Simulation summary

crystal, space group, system, theory, result, lab value
BaH3BO4, "P6_3, #173", -, r2SCAN+rVV10, formation enthalpy -2.03 eV atom⁻¹, -
Fe5Pb2O9, "Cm, #8", -, r2SCAN+U, mass per unit volume 6.07 g cm⁻³, -
Cd4Pb3Te2I10, "P-3m1, #164", -, r2SCAN+rVV10, volume per atom 36.6 Å^3/atom, -
CuMgAs, "P4/nmm, #129", -, HSEsol, net magnetic moment μ 0.00 μB/atom, -
OsU2C2, "I4/mmm, #139", -, PBE, maximum local magnetic moment 0.50 Bohr magnetons; magnetization 0.00 T; magnitude of the spin polarization at the Fermi level 0.0 %; energy by which FM order is favored over the best competing order -2 meV per magnetic atom, -
Cu4Cs2ClF11, "P2_1, #4", -, r2SCAN, maximum local magnetic moment 1.00 Bohr magnetons; magnetization 0.00 T, -
kesterite SnCdAg2Se4, -, -, r2SCAN+rVV10, formation enthalpy -0.39 eV atom⁻¹, "SnCdAg2Se4 (orthorhombic, Cmc21): formation enthalpy = -300.8 kJ/mol (298 K, EMF)"
BiNaK2O4, "P2/c, #13", -, r2SCAN, formation enthalpy -1.47 eV atom⁻¹, -
SmLiO2, "Pnma, #62", "U: 5, valence: 3", "r2SCAN+U, with Sm³⁺ and U = 5 eV", position of the highest occupied 4f level (r2SCAN+U) -2.9 eV; lowest empty 4f level in r2SCAN+U 3.1 eV, -
B20 PtAl, P213, -, r2SCAN, mass per unit volume 12.70 g cm⁻³; energy above the convex hull of competing phases -82 meV/atom; cohesive energy Ec 5.75 eV atom⁻¹; electronic DOS g(EF) 0.14 per eV per atom, density = 12.8 g/cm³ (X-ray)
LuOCl, R-3m, -, rev-vdW-DF2, mass per unit volume 6.80 g cm⁻³, -
MoNiF6, "R-3, #148", -, r2SCAN+U, maximum local magnetic moment 1.75 Bohr magnetons; magnetization 0.00 T; energy by which FM order is favored over the best competing order -27 meV per magnetic atom, -
Mn4AgF12, "Im-3m, #229", -, PBE, formation enthalpy -2.27 eV atom⁻¹, -
LiFePd6, Fm-3m, -, PBE, maximum local magnetic moment 3.26 Bohr magnetons; magnetization 0.43 T; magnitude of the spin polarization at the Fermi level 12 %; energy by which FM order is favored over the best competing order 68 meV per magnetic atom, -
MnTiO3, R3c, -, r2SCAN+U, volume per atom 10.8 Å^3/atom, MnTiO3 (R-3): volume = 10.89 Å³/atom (diffraction)
VLi3S4, "I-42m, #121", -, r2SCAN, calculated band gap 1.10 eV, -
NaCaYF6, P312, -, r2SCAN, shear modulus μ 25 GPa; Young's modulus 65 GPa, -
ScMgRuCu, F-43m, -, r2SCAN, formation enthalpy -0.23 eV atom⁻¹, -
Mn2VO7P, "Cm, #8", -, r2SCAN+U, maximum local magnetic moment 4.13 Bohr magnetons; magnetization 0.88 T; energy by which FM order is favored over the best competing order 2 meV per magnetic atom, -
Li5CN3, "P3m1, #156", -, r2SCAN, volume per atom 9.6 Å^3/atom, -
KInSe2, I-42d, -, "a Pourbaix diagram (r2SCAN+rVV10, with tabulated energies of ions and oxides)", "worst-case Pourbaix instability (pH = 13, E = −0.7 to 0.7 V) 1.09 eV atom⁻¹", -
Mn3AgO6, "P2/m, #10", -, r2SCAN+U, calculated band gap 0.89 eV, -
potassium cyanide, "Imm2, #44", -, r2SCAN, volume per atom 22.6 Å^3/atom, -
Mg6PtO8, Fm-3m, -, r2SCAN, volume per atom 10.1 Å^3/atom, -
BiSc2, "I4/mmm, #139", -, r2SCAN, net magnetic moment μ 0.56 μB/atom, -
Hg4CaF10, "R-3m, #166", -, r2SCAN+rVV10, net magnetic moment μ 0.00 μB/atom, -
HgTlSbTe3, "R-3m, #166", -, r2SCAN+rVV10, volume per atom 34.1 Å^3/atom, -
MnLa3O, "Pm-3m, #221", -, r2SCAN, formation enthalpy -1.19 eV atom⁻¹, -
KMnMoF6, F-43m, -, PBE, volume per atom 16.3 Å^3/atom, -
LiCa2Si2, P4/mbm, -, r2SCAN, shear modulus μ 28 GPa; Young's modulus 69 GPa, -
Ni2Mg4SiO8, "I4/mmm, #139", -, HSE06, formation enthalpy -2.48 eV atom⁻¹, -
cubic Pb2ScNbO6, Fm-3m, -, r2SCANh, formation enthalpy -2.49 eV atom⁻¹, -